Simulation summary

## pyrite-type ZnO2, (110) in-plane biaxial strain of +0.5%
GW (G₀W₀@HSE06) results
remark: doubtful: the k-points may have missed a band edge, or a crossing of bands
calculated band gap: 5.60 eV
experiment: ZnO2 (Pa-3): band gap = 4.5 eV (nanostructure, optical measurement)

## ordered In0.4Al0.6As (space group I-4m2), at 1 GPa
CAM-B3LYP results
calculated smallest direct gap: 4.204 eV